| Compound | Space group | Theory | Volume per atom [Å3/atom] | experiment |
|---|---|---|---|---|
| LiMnVCl₆ | Pnn2 | r2SCAN+U | 21.3 | - |
| S₂Cl₃ | P1̄ | r2SCAN+D4 | 28.3 | - |
| CaFe2Ge2 | C2/m | r2SCAN | 17.1 | - |
| TaSi2PN6 | P-1 | r2SCAN | 9.3 | - |
| Mo2FeB | Cmcm | PBE | 11.9 | - |
| Cs₂NaScI₆ | Fm3̄m | r2SCAN+rVV10 | 41.9 | - |
| CaLu₄Si₃ | P6̄c2 | r2SCAN | 23.1 | - |
| CuGaO₃ | R3̄ | r2SCAN | 9.6 | - |
| CsCl-type thallium chloride | - | HSE06+D3 | 27.3 | volume 29.68 Å³/atom (diffraction) |
| Li₂WO₄ (lithium tungstate) | Fd3̄m | PBE | 11.2 | Li2WO4 (C2/c): volume 10.36 Å³/atom (diffraction) |
| Sr₅CaSn₃ | Imm2 | r2SCAN | 41.6 | - |
| TiNbF₈ | Cmmm | HSE06 | 14.2 | - |
| LaBe2H7 | P1 | r2SCAN | 9.1 | - |
| KTlCrCl₄ | P2₁ | r2SCAN+rVV10 | 27.1 | - |
| VS₂Br₂ | C2/m | r2SCAN+rVV10 | 23.2 | - |
| Ti₂SnB | P6₃/mmc | r2SCAN | 16.0 | - |
| LiFeF₄ | C2 | r2SCAN+U | 10.8 | - |
| NaSrAs | P6̄2m | HSEsol | 26.4 | volume 27.04 Å³/atom (diffraction) |
| CuFeF₄ | Pc | r2SCAN+U | 11.7 | - |
| MnF₄ (manganese tetrafluoride) | Pna2₁ | r2SCAN+U | 11.4 | - |
| Ba₂ZrSnO₆ | P4/mmm | HSEsol | 14.0 | - |
| Eu2SiO4 | Cmcm | r2SCAN | 14.8 | Eu2SiO4 (Pnma): volume 14.10 Å³/atom (diffraction) |
| AgI | F-43m | HSE06 | 36.3 | volume 34.31 Å³/atom (diffraction) |
| MgMnN₂ | Fd3̄m | r2SCAN | 9.0 | - |